First-principles data

CaCu5-type Co₅La, (0001) in-plane biaxial strain of +2%, no out-of-plane cell relaxation by DFT-PBE => ⟨dNN⟩ 2.555 angstrom, minimum distance from Co to its nearest neighbors 2.472 angstrom, longest Co–neighbour distance in the first coordination sphere 2.568 angstrom
AgInSn2 in P-3m1 by r²SCAN+D3(BJ) => density of electronic states g(E) within roughly 0.2 eV on either side of the Fermi level 0.373 states/eV per atom, average band velocity magnitude at EF 9.195 10⁵ m/s
ScGaCu₂O₄ in P-3m1, No. 164, keeping the Cu₂GaAlO₄ lattice by DFT-PBEsol => lowest zone-center optical phonon frequency (negative if imaginary) 21.37 cm⁻¹, mean electronic dielectric constant ε∞ 6.544, long-wavelength refractive index n∞ averaged over polarisation directions 2.558
AuAg in P-6m2 by DFT-PBE => ΔHf 0.0 eV atom⁻¹ [experiment: Ag0.5Au0.5 (alloy, Fm-3m): formation enthalpy -0.95 kcal/mol, or -0.0412 eV/atom (solid solution)]
AuIn2 in Fm-3m by DFT (LDA) => bulk modulus 85 GPa
HfAl in P4/mmm by DFT-r2SCAN => C13 85.39 GPa, C33 174.0 GPa, C44 108.7 GPa, polycrystalline Poisson's ratio ν (Hill average) 0.253, polycrystalline longitudinal sound velocity 4.818 km s⁻¹, vt (polycrystal) 2.771 km s⁻¹
ZrMg in P-6m2, No. 187 by DFT-r2SCAN => density of electronic states g(E) within roughly 0.2 eV on either side of the Fermi level 0.598 states/eV per atom
Al₄Ba in I4/mmm, No. 139 by DFT-PBE => density of electronic states g(E) within roughly 0.2 eV on either side of the Fermi level 0.267 states/eV per atom, Drude plasma energy ħω_p averaged over directions 3.834 eV, Drude plasma frequency for light polarized in the basal plane 4.420 eV, ωp ∥ c 2.243 eV, direction-averaged ρλ 25.38 10⁻¹⁶ Ω m², ab-plane ρ × λ 19.59 10⁻¹⁶ Ω m²
RuCoAl2 in Fm-3m by DFT-PBEsol (remark: doubtful) => density of electronic states g(E) within roughly 0.2 eV on either side of the Fermi level 0.522 states/eV per atom
Al₄CuMgO₈ in F-43m, No. 216 by SevenNet-0 (machine-learned potential) (remark: without LO-TO splitting) => highest phonon wavenumber at q = 0 (without LO–TO splitting) 718 cm⁻¹
Ga₆PAs₂Sb₃ in Pm, No. 6, uniaxial strain ε = -1.5% along [001] by DFT-PBE => theoretical band gap Eg 0.0 eV
CsCl-type SiRu in Pm-3m by DFT-PBEsol => ΔHf -0.7 eV atom⁻¹ [experiment: SiRu (phase not stated): formation enthalpy -67 kJ/mol (298 K)]
Fe₂Si₅ in P4/mmm, No. 123, (001) in-plane biaxial strain of +3%, no out-of-plane cell relaxation by DFT-PBE => ⟨dNN⟩ 2.379 angstrom, minimum distance from Fe to its nearest neighbors 2.381 angstrom, longest Fe–neighbour distance in the first coordination sphere 2.764 angstrom
AlInGaN₃ in Imm2, No. 44, keeping the ScInAlN₃ lattice by DFT-PBEsol => average electron effective mass 0.28 m0
ordered Sn₀.₁Si₀.₄Ge₀.₅ in I-4, No. 82, uniaxial strain ε = -0.8% along [001] by PET-OMat-S (machine-learned potential) => atomic volume 23 Å³ per atom
zinc germanium nitride in P3m1, No. 156 by PET-MAD-S 1.6 (machine-learned potential) => ΔHf -0.2 eV atom⁻¹
FeBaBO₄ in Cccm, No. 66 by PBE+U => total magnetic moment per atom 0.0 μB per atom
ordered PbS₀.₅Se₀.₅, 2D form, uniaxial strain of -1% in the sheet plane, transverse to the shortest primitive vector by DFT-PBEsol (remark: doubtful) => E_vac − E_CBM 3.1 eV
ZnK₄P₂ in R-3m, No. 166, -0.5% biaxial strain parallel to (0001) by DFT-PBEsol (remark: doubtful) => εs 8
moganite (silica) by HSE06@PBE => theoretical min. direct gap 7.973 eV [experiment: SiO2 (P42/mnm): optical gap 8.75 eV (single crystal, 290 K, optical absorption threshold)]
MnP-type FeAs in Pnma, -0.8% biaxial strain in the (001) plane by DFT-PBEsol => longest As–neighbour distance in the first coordination sphere 2.462 angstrom, strain perpendicular to the (001) plane 0.659 %
Sn in Pm-3m, at 1 GPa by DFT-PBE => bulk modulus 51 GPa [experiment: Sn (β, I41/amd) at ambient pressure: bulk modulus 58.2 GPa (293 K)]
PbCdS2 in R3m, at 4 GPa by DFT-PBE => lattice constant a 4.103 angstrom, unit cell dimension c 46.12 angstrom, ρ_calc 5.687 g cm⁻³, ⟨dNN⟩ 2.602 angstrom, minimum distance from Pb to its nearest neighbors 2.742 angstrom, longest Pb–neighbour distance in the first coordination sphere 2.953 angstrom
iron monoboride in Pnma, No. 62 by DFT-PBEsol => density of electronic states g(E) within roughly 0.2 eV on either side of the Fermi level 0.793 states/eV per atom, spin polarization around the Fermi energy -76.73 %, largest local spin magnetic moment μ_spin 1.165 μB [experiment: ordered moment 1.1 μB (for Fe, 4 K, magnetisation)]
HfWO4 in Cmmm, -3% uniaxial strain along [001] by DFT-r2SCAN => theoretical band gap Eg 0.0 eV
LuGaAl2O6 in Cm by PBEsol+U => average electron effective mass 0.35 m0
CuPbK₂Cl₆ in Fm-3m, No. 225, keeping the K₂PbCuBr₆ lattice by BLYP (remark: doubtful) => density of electronic states g(E) within roughly 0.2 eV on either side of the Fermi level 0.354 states/eV per atom
TaHf₂Se₆ in P-3m1, No. 164 by DFT-PBEsol => density of electronic states g(E) within roughly 0.2 eV on either side of the Fermi level 0.294 states/eV per atom
S in P3221 by PBE+D3(BJ) (remark: doubtful) => lattice constant a 4.327 angstrom
Mg₁₀GeBi in C2, No. 5, +1.6% biaxial strain parallel to (001) by AM05 (remark: doubtful) => strain energy 2.257 meV/atom
Hf3TiO8 in P-4m2 by DFT-PBE => average electron effective mass 1.32 m0
body-centered cubic potassium, pressurized to 2 GPa by DFT-PBE => density of electronic states g(E) within roughly 0.2 eV on either side of the Fermi level 0.681 states/eV per atom, average band velocity magnitude at EF 8.220 10⁵ m/s, Drude plasma energy ħω_p averaged over directions 4.618 eV, direction-averaged ρλ 18.37 10⁻¹⁶ Ω m² [experiment: K (Im-3m) at ambient pressure: plasma energy 3.94 eV (from optical plasma edge, core polarisation neglected)]